Simulation summary

Sn$_2$Co$_2$Au (space group Pmma, no. 51) / WC / D(E) averaged from about 0.2 eV below to about 0.2 eV above E$_F$ 0.662 states/eV per atom / DOS spin polarization near E$_F$ -17.74 % / largest atomic spin magnetic moment 0.421 μB
Co$_4$CrHf$_5$ (space group P4/mmm, no. 123) / HSE06 (remark: doubtful) / ΔH$_f$ -0.39 eV atom⁻¹
tin selenide (space group I4/m, no. 87), at p = 2 GPa / vdW-DF-cx / calculated direct band gap 1.070 eV; vs expt.: SnSe (orthorhombic (GeS-type, Pnma)) at ambient pressure: smallest direct gap = 1.07 eV (single crystal, 20 K, photoreflectance)
Al$_3$Ru$_7$ (space group C2/m, no. 12), at p = 4 GPa / r2SCAN / calculated E$_g$ 0.00 eV